DFT results

[MACE-MPA-0 (machine-learned potential)] rhombohedral ordered AlP0.5Sb0.5 (space group R3m, no. 160), +1% biaxial strain in the (0001) plane, other dimensions held: frequency of the lowest Γ-point optical mode (negative values denote imaginary frequencies) = 75.48 cm^-1
[GFN1-xTB (tight binding)] dhcp Ag: frequency of the lowest Γ-point optical mode (negative values denote imaginary frequencies) = 45.93 cm^-1
[GGA-PBE] hexagonal K5LiSe3 (space group P-62m, no. 189): frequency of the lowest Γ-point optical mode (negative values denote imaginary frequencies) = 28.76 cm^-1
[MACE-MPA-0 (machine-learned potential)] monoclinic ordered In0.5Al1.5O3 (space group Cm, no. 8): frequency of the lowest Γ-point optical mode (negative values denote imaginary frequencies) = 84.72 cm^-1
[PET-OMat-S (machine-learned potential)] AgCoSn (space group I4/mmm): frequency of the lowest Γ-point optical mode (negative values denote imaginary frequencies) = 62.57 cm^-1
[GGA-PBEsol] Ti2HfC3 (space group I4/mmm): frequency of the lowest Γ-point optical mode (negative values denote imaginary frequencies) = 179.8 cm^-1
[r²SCAN] Cd8S5Se3 (space group P3m1): frequency of the lowest Γ-point optical mode (negative values denote imaginary frequencies) = 18.05 cm^-1
[GGA-PBEsol] orthorhombic Pb3ZrTi2O9 (space group Cmmm, no. 65): frequency of the lowest Γ-point optical mode (negative values denote imaginary frequencies) = -184.6 cm^-1
[GGA-PBEsol] KSrCO3F (space group P-6m2), +4.5% uniaxial strain along [0001], other dimensions held: frequency of the lowest Γ-point optical mode (negative values denote imaginary frequencies) = 57.41 cm^-1, ⟨ε∞⟩ = 2.329, polarization-averaged long-wavelength refractive index = 1.526, Δn (ne − no) = -0.123; vs expt.: unstrained KSrCO3F (P-6m2): size of the birefringence 0.1049 (at 1064 nm, refractive indices measured at five wavelengths)
[PBE+D3(BJ)] trigonal Zn2SbBr (space group P3m1, no. 156): frequency of the lowest Γ-point optical mode (negative values denote imaginary frequencies) = 19.33 cm^-1
[GGA-PBE] orthorhombic Ga2AlNP2 (space group Imm2, no. 44), at 5 GPa: frequency of the lowest Γ-point optical mode (negative values denote imaginary frequencies) = 86.68 cm^-1
[DFT-LDA] trigonal SbBN2 (space group P-3m1, no. 164): frequency of the lowest Γ-point optical mode (negative values denote imaginary frequencies) = 18.58 cm^-1
[PBE+D3(BJ)] GaAlP2 (space group P3m1): frequency of the lowest Γ-point optical mode (negative values denote imaginary frequencies) = 88.80 cm^-1
[GGA-PBEsol] tetragonal YSc2AlN4 (space group I4/mmm, no. 139): frequency of the lowest Γ-point optical mode (negative values denote imaginary frequencies) = -223.8 cm^-1
[Buckingham (force field)] trigonal TiO2 (space group P3221, no. 154), +0.8% biaxial strain in the (0001) plane: frequency of the lowest Γ-point optical mode (negative values denote imaginary frequencies) = 58.32 cm^-1
[GGA-PBE] FeSi-type RuSi: frequency of the lowest Γ-point optical mode (negative values denote imaginary frequencies) = 157.8 cm^-1